First-principles data

formula & space group & case & theory & remark & result & lab value \\
\hline
Zr$_5$CN$_4$ & R$\bar{3}$m & - & DFT (PBEsol) & - & density of states within about 0.2 eV of the Fermi level 0.336 states/eV per atom & - \\
Fe2CoPd & P4/mmm & - & DFT (PBEsol) & - & density of states within about 0.2 eV of the Fermi level 0.714 states/eV per atom; mean Fermi velocity 3.348 10⁵ m/s; spin polarisation near the Fermi level -58.77 %; largest spin moment on one atom 2.831 μB & - \\
In$_2$GeSiO$_7$ & Cm & -3% biaxial strain in the (001) plane & DFT (PBEsol) & - & lattice constant a 6.323 Å; lattice constant b 8.539 Å; lattice constant c 4.999 Å; density 5.526 g/cm³; mean distance to the nearest neighbour 1.769 Å; shortest distance from In to its first shell of neighbours 2.062 Å & - \\
CsHgAs$_3$O$_6$ & R3 & - & MACE-MPA-0 (machine-learned potential) & - & elastic constant C44 4.85 GPa; Poisson's ratio (Hill average) 0.414; longitudinal speed of sound in a polycrystal 2.521 km/s; transverse speed of sound in a polycrystal 0.965 km/s; elastic Debye temperature 117.2 K & - \\
PbGeSi$_{14}$ & P$\bar{4}$2m & +1.6% uniaxial strain along [001] & optB86b-vdW & doubtful: the gap is so narrow that the bands may be crossed or inverted & calculated band gap 0.04 eV & - \\
BAl$_5$N$_6$ & R32 & - & DFT-LDA & doubtful: it includes the strain energy of another functional's geometry & formation energy -1.50 eV per atom & - \\
CaTlInN2 & Cm & - & DFT (PBE) & - & mean electron effective mass 0.07 electron masses & - \\
lithium bismuth niobium oxide Li$_2$BiNbO$_6$ & R3 & - & DFT (PBEsol) & - & formation energy -1.97 eV per atom & - \\
LiEu$_4$B$_3$N$_6$ & Im$\bar{3}$m & - & PBE+U & - & lattice constant a 7.443 Å & a = 7.425 Å (diffraction) \\
SbGaB$_2$N$_4$ & Amm2 & - & DFT-LDA & - & density of states within about 0.2 eV of the Fermi level 0.113 states/eV per atom & - \\
Al$_2$NP & P$\bar{4}$m2 & - & r2SCAN+rVV10 & doubtful & density of states within about 0.2 eV of the Fermi level 0.049 states/eV per atom & - \\
ordered Ba$_{0.5}$Ca$_{0.5}$Hf$_{0.5}$Zr$_{0.5}$O$_3$ & Pmmm & at 6 GPa & PET-MAD-S 1.6 (machine-learned potential) & - & volume 13.7 Å³ per atom & - \\
La3LuO6 & Cm & - & HSEsol & - & calculated band gap 5.31 eV & - \\
Y2Mn12GaGe11 & P6mm & - & DFT (PBE) & - & largest spin moment on one atom 2.100 μB & - \\
GaAl2As3 & Imm2 & at 4.5 GPa & DFT (PBEsol) & without LO-TO splitting & highest zone-center phonon frequency 381 cm⁻¹ & - \\
Ge$_5$Sn$_7$ & Cm & - & PET-MAD-S 1.6 (machine-learned potential) & - & bulk modulus 48 GPa & - \\
cobalt platinum nickel germanide Co$_2$PtNiGe$_8$ & C2/m & - & DFT (PBEsol) & - & calculated band gap 0.00 eV & - \\
SnS$_2$ (stannic sulfide) & - & 2D sheet, +3% biaxial strain in its plane & PBE+D3(BJ) & - & energy relative to the unstrained cell 17.97 meV/atom; mean in-plane stress, positive in tension 2.375 N/m & - \\
FePt (iron platinum) & Pm$\bar{3}$m & - & DFT (PBEsol) & not the ground state & net magnetic moment 1.70 μB per atom & FePt (P4/mmm): saturation moment per atom = 1.7 μB (magnetization) \\
MnCoF4 & Cmm2 & -1.6% uniaxial strain along [010] & DFT (PBE) & - & longest distance from Mn to its first shell of neighbours 2.171 Å; mean transverse strain 0.328 % & - \\
ZnSe (zinc monoselenide) & - & - & DFT (PBE) & doubtful & mean electronic relative permittivity 7.430; long-wavelength refractive index (mean over directions) 2.726 & electronic permittivity = 5.9, refractive index = 2.4 (at 2500 nm) \\
Ga3SSeTe & - & 2D slab, +3% biaxial strain in its plane & DFT-LDA & - & electron affinity 4.48 eV & - \\
ordered PbS$_{0.5}$Se$_{0.5}$ & Amm2 & - & rev-vdW-DF2 & - & hole mass (harmonic mean over directions) 0.215 m_e & - \\
MnFePtNi & Pmmm & +1.5% biaxial strain in the (010) plane & DFT (PBE) & not the ground state & net magnetic moment 1.40 μB per atom & - \\
zirconium molybdenum iron silicide ZrMo$_3$Fe$_3$Si$_6$ & Cmm2 & - & PET-OMat-S (machine-learned potential) & not the ground state & lowest optical phonon at the zone centre (negative if imaginary) 94.43 cm⁻¹ & - \\
GaS (gallium monosulfide) & Fm$\bar{3}$m & - & DFT (PBE) & - & density of states within about 0.2 eV of the Fermi level 0.440 states/eV per atom & - \\
LiNbO$_3$ (lithium metaniobate) & R3 & R3 order with 43% unlike pairs & TPSS & doubtful: it includes the strain energy of another functional's geometry & formation energy -2.31 eV per atom & LiNbO3 (rhombohedral, R3c): formation enthalpy = -1342 kJ/mol (powder, 298 K, oxide melt solution calorimetry with thermochemical cycle) \\
cubic dicesium hexachloroiridate & Fm-3m, no. 225 & - & WC & - & net magnetic moment 0.11 μB per atom & - \\
V$_2$HfCN$_2$ & P3m1 & - & DFT (PBEsol) & - & density of states within about 0.2 eV of the Fermi level 0.581 states/eV per atom & - \\
neodymium iron sulfide NdFeS$_3$ & Pm$\bar{3}$m & - & PET-OMat-S (machine-learned potential) & - & volume 18.8 Å³ per atom & - \\
tin zirconium niobium oxide Sn$_2$ZrNbO$_6$ & Pmm2 & - & DFT (PBEsol) & - & volume 13.9 Å³ per atom & - \\
zirconium ruthenium silicide ZrRu$_6$Si$_6$ & P6/mmm & - & DFT (r2SCAN) & - & density 7.673 g/cm³; mean distance to the nearest neighbour 2.438 Å; lattice constant a 5.349 Å; lattice constant c 7.566 Å; mean distance from the Ru site to its 10 nearest neighbours 2.600 Å & - \\